First-principles data

Experiment gives PbO (P4/nmm) a smallest direct gap of 2.84 eV (300 K, optical absorption). According to DFT-HSE06, hexagonal plumbous oxide in P6_3/m, #176 has a computed Eg^dir of 3.16 eV.
According to r2SCAN+rVV10, triclinic NaGdBr3Cl in P-1, #2 has a computed Eg^dir of 3.18 eV.